Formula  Space group  Case  Theory  Remark  Result  measured
trigonal V8Al2C3N3  P3m1  -  PET-OMat-S (machine-learned potential)  -  bulk modulus B_0 211 GPa  -
tetragonal Cu2As  P4/nmm  -  PBEsol  -  volume 14 Å^3/atom  volume 14.21 Å³/atom (diffraction)
monoclinic InBAlN3  P21  -2.4% [010] uniaxial strain  HSE06@PBE  -  calculated electronic band gap 3.5 eV  -
monoclinic InVTe4  P2/m  -  LDA  -  D(E) averaged from about 0.2 eV below to about 0.2 eV above E_F 0.788 states/eV per atom; largest atomic spin magnetic moment 0.000 μB  -
CoSO4  Cmcm  no spin  PBE  -  energy difference ΔE relative to the calculation started from ferromagnetic (FM) order 973.3 meV per Co atom  -
HfZrO4  Pmmn  -1.5% biaxial strain in the (001) plane  PET-OMAD-S (machine-learned potential)  -  volume 11 Å^3/atom  -
tetragonal Rb2CsScF6  I4/m  under biaxial strain of -1.2% in the (110) plane  r²SCAN  -  c-axis length 9.588 Å; volumetric mass density 3.798 g cm⁻³; avg. NN distance r_NN 2.258 Å; shortest Rb–neighbor distance in the first coordination shell 2.827 Å; first-shell Rb bond distance (max.) 2.851 Å; perpendicular strain ε_⊥ along the (110) normal 1.265 %  -
rhombohedral GaAlN2  R-3m  -  LDA  doubtful: it includes the strain energy of another functional's geometry  formation energy -1.0 eV/atom  -
gallium(III) nitride  -  -  r²SCAN  -  Debye temperature Θ_D from the average sound velocity 636.1 K  Debye temperature 600 K (wurtzite)
RbLiTa2O6  R32  -  PBEsol  -  calculated electronic band gap 2.3 eV  -
AuSbW2O8  P2  -  PBEsol  -  volume 13 Å^3/atom  -
wurtz-stannite Li2CdSnS4  -  -  PBE  -  volume 23 Å^3/atom  volume 22.48 Å³/atom (296 K, diffraction)
orthorhombic BST50  Pmm2  pressurized to 6 GPa  LDA  -  calculated electronic band gap 1.8 eV  Ba0.5Sr0.5TiO3 (alloy, Pm-3m): optical gap 3.05 eV (film, spin-coated at 5500 rpm on Si(100), annealed 850 C, reflectance Tauc plot)
ZnMn3O7  R-3  +2% biaxial strain in the (0001) plane, other dimensions held  MACE-MPA-0 (machine-learned potential)  -  E_strain 10.56 meV atom⁻¹; mean biaxial stress (tension positive) 7.050 GPa  -
trigonal Ba2NF  P-3m1  under biaxial strain of +3% in the (0001) plane  PBE  -  frequency of the lowest Γ-point optical mode (negative values denote imaginary frequencies) 56.12 cm^-1; orientationally averaged electronic relative permittivity ε_r,∞ 5.747; long-wavelength refractive index n_∞ averaged over polarisation directions 2.397  -
glaserite-type K3NaSe2O8  P-3m1  -  PBEsol  -  frequency of the lowest Γ-point optical mode (negative values denote imaginary frequencies) 19.52 cm^-1; orientationally averaged electronic relative permittivity ε_r,∞ 2.558; long-wavelength refractive index n_∞ averaged over polarisation directions 1.599; optical birefringence (extraordinary minus ordinary) 0.020  -